Computed values

1. Al6InN8Y (Pm, #6), neutral V(N) (site 7 of 8), simulation box of 32 atoms: r²SCAN average outward movement of the atoms coordinating the defect site 0.049 Å, largest displacement of a host atom 0.183 Å
2. tin(II) sulfide (P212121, #19), (001) slab, 19.4 Å thick layer: WC (remark: doubtful: the cells may differ in a second way, such as a distortion that only some of them made, so their differences needn't come from the stated change) VBM depth below vacuum 4.33 eV [lab value: SnS (Pnma): ionisation energy 4.71 eV (single crystal, 300 K, XPS)]
3. FeMn2Ni (I-4m2, #119): r²SCAN (remark: doubtful) E_form 0.07 eV/atom
4. SrMg2As2 (P-3m1), (10-11) surface, 16.9 Å film: BEEF-vdW E_vac − E_CBM 2.65 eV
5. N2OZr6 (Pnnm, #58), neutral V(N), 36-site supercell, all Δμ = 0 relative to the elemental phases: r²SCAN energy of formation 3.84 eV
6. pyrite-type magnesium peroxide, B(O), dopant: B, 6.25%: GGA-PBEsol calculated largest gap near E_F 2.188 eV, calculated ε(lowest unoccupied) − ε(highest occupied) 0.000 eV [lab value: MgO2 (Pa-3): optical gap 4.41 eV (nanostructure, UV-Vis absorption)]
7. Se5Y6Zn (C2/m, #12), (010) slab, 18.2 Å thick layer: HSE WF 2.63 eV
8. MgO2Zn (Cmmm, #65), neutral V(Zn) (site 2 of 2), simulation box of 24 atoms: r²SCAN (remark: doubtful: the moment doesn't fit the electron count, so bands are partly filled on this k-mesh) total magnetization of the cell 1.75 μB, largest on-site spin moment 0.220 μB
9. C3NbTaW2 (R3m, #160), B(C) (site 3 of 3), 1/12 substitution: HSE density of electronic states g(E) within roughly 0.4 eV on either side of the Fermi level 0.334 states/eV per atom
10. GePt10Si4 (C2/m, #12): r2SCAN+SOC (remark: doubtful: it includes the strain energy of another functional's geometry) E_form -0.66 eV/atom
11. Ag8Ga (I4/mmm): SevenNet-l3i5 (machine-learned potential) E_form -0.01 eV/atom
12. As2MoSc6 (P-62m, #189): GGA-PBEsol minimum optical phonon frequency ω_min at the Γ point (imaginary modes negative) 105.6 cm⁻¹
13. Ba3CaO9Ru2 (P-3m1, #164), Cu(Ru), dopant: Cu, 16.7%: r²SCAN spin polarisation in the vicinity of the Fermi level 27.78 %, total magnetization of the cell 3.208 μB, largest on-site spin moment 1.533 μB
14. Nb5V3C3N5 (P3m1): MS-PBEl density of electronic states g(E) within roughly 0.4 eV on either side of the Fermi level 0.503 states/eV per atom
15. SSc5Se4 (Immm, #71), (010) slab, 5.3 Å thick layer: r²SCAN γ_surf 0.38 J/m^2
16. AlMgPt2 (I4/mmm, #139), (100) slab, 8.2 Å thick layer: r2SCAN+rVV10 density of electronic states g(E) within roughly 0.2 eV on either side of the Fermi level 0.355 states/eV per atom
17. Mg2Se2Sn3Te3 (Immm, #71): B1WC calculated E_gap 0.84 eV
18. Ag3Pd12Rh (P4/mmm, #123), neutral V(Ag) (site 2 of 2), simulation box of 32 atoms: TASK (remark: doubtful: the run may have ended in a false, metastable or unconverged electronic or spin state) density of electronic states g(E) within roughly 0.4 eV on either side of the Fermi level 1.220 states/eV per atom, spin polarisation in the vicinity of the Fermi level -2.42 %, total magnetization of the cell 1.109 μB, largest on-site spin moment 0.099 μB
19. Hg2SiTe4 (I-42m, #121), (101) slab, 16.7 Å thick layer: HSE calculated E_gap 1.68 eV
20. Co4FeNi8 (C2/m, #12), (100) slab, 11.6 Å thick layer: HSE WF 4.31 eV
21. Sc2Ru3Al (Cmmm), (100) surface, 4.3 Å film: r²SCAN γ_surf 2.15 J/m^2
22. Fe4ScSi2 (P42/mnm, #136), neutral Fe(Si), simulation box of 28 atoms: r²SCAN (remark: doubtful: it relaxed to a cell whose proportions differ from the given one's by over 8%) density of electronic states g(E) within roughly 0.4 eV on either side of the Fermi level 0.633 states/eV per atom, spin polarisation in the vicinity of the Fermi level -28.92 %, total magnetization of the cell 39.58 μB, largest on-site spin moment 2.811 μB
23. Sr5Si4 (C2/m): MACE-MPA-0 (machine-learned potential) (remark: without LO-TO splitting) highest optical phonon frequency at Γ 291 cm⁻¹
24. CoFe2Pt3 (Cmmm, #65), (010) slab, 11.4 Å thick layer: r²SCAN mean nearest-neighbour distance 2.643 Å, slab thickness between the outermost nuclei 9.582 Å, shortest interatomic distance 2.611 Å
25. AsIn4N3 (P3m1, #156): r2SCAN+D3(BJ)-ATM calculated ε(lowest unoccupied) − ε(highest occupied) 0.000 eV
26. SrRh2O6 (P-31m): r2SCAN-L mean atomic volume 13.9 Å³/atom
27. arsenic dioxide, Br(O) (site 1 of 3) in a sheet, 1/16 substitution: optPBE-vdW (remark: doubtful) VBM depth below vacuum 6.63 eV
28. Al4Ru5Ta (P-1, #2), neutral V(Ru) (next to 6 Al, 6 Ru and 2 Ta), 30-site supercell, all Δμ = 0 relative to the elemental phases: GGA-PBEsol energy of formation 2.04 eV
29. Cu2MgY2 (P4/mbm, #127), Lu(Y), dopant: Lu, 6.25%: GGA-PBEsol density of electronic states g(E) within roughly 0.4 eV on either side of the Fermi level 0.879 states/eV per atom
30. Pt4Si (P4/nmm, #129): HSE (remark: doubtful) density of electronic states g(E) within roughly 0.2 eV on either side of the Fermi level 0.393 states/eV per atom
31. CaNi3Si2 (P6/mmm, #191), neutral V(Si), simulation box of 36 atoms: r²SCAN density of electronic states g(E) within roughly 0.4 eV on either side of the Fermi level 0.513 states/eV per atom
32. Re2SeTe3 (P-1, #2), neutral O(i), simulation box of 36 atoms: PBE0 calculated largest gap near E_F 1.662 eV, calculated ε(lowest unoccupied) − ε(highest occupied) 1.662 eV